[GGA-PBE] PdAg3 (Pm-3m), (111) surface, 7.1 Å thick film: electron work function = 4.60 eV
[GGA-PBE] TiSTe, 2D slab, with +3% equibiaxial strain applied in the sheet plane (remark: doubtful): electron work function = 4.80 eV
[GGA-PBE] B2 NiAl (Pm-3m), (110) surface, 10.1 Å film: electron work function = 4.56 eV [experiment: work function 4.81 eV (CsCl structure (B2), (110) face, photoemission low-energy cutoff)]
[PW91] NiRu, (110)-oriented slab, around 9 Å thick, {100} surface in the parent cubic setting, substitutional W on the outermost Ru sites: electron work function = 4.22 eV
[GGA-PBE] PbMg2 (Fm-3m), (111) surface, 4.0 Å thick film: electron work function = 3.60 eV
[GGA-PBE] Al3Cu2 (P-3m1), (10-10) surface, 3.6 Å thick film: electron work function = 4.30 eV
[r²SCAN] W2NbS6, 2D slab: electron work function = 5.93 eV
[GGA-PBEsol] Sn2CuAu (P-3m1), (10-10) surface, 11.0 Å thick film: electron work function = 4.39 eV
[vdW-DF-cx] ordered Zr0.5Ti0.5N (P-6m2), (11-20) surface, 7.6 Å thick film: electron work function = 3.09 eV
[DFT-LDA] ordered Cd0.5Zn0.5, (11-20)-oriented slab, ≈9-Å-thick layer: electron work function = 4.30 eV
[GGA-PBE] Ru, (10-10) surface, 14.0 Å thick film: electron work function = 4.80 eV [experiment: work function 4.6 eV (single crystal, (10-10) face, recommended from several methods)]
[PBE+D3(BJ)] Si2CGe (R3m), (11-20) surface, 10.0 Å film: electron work function = 4.52 eV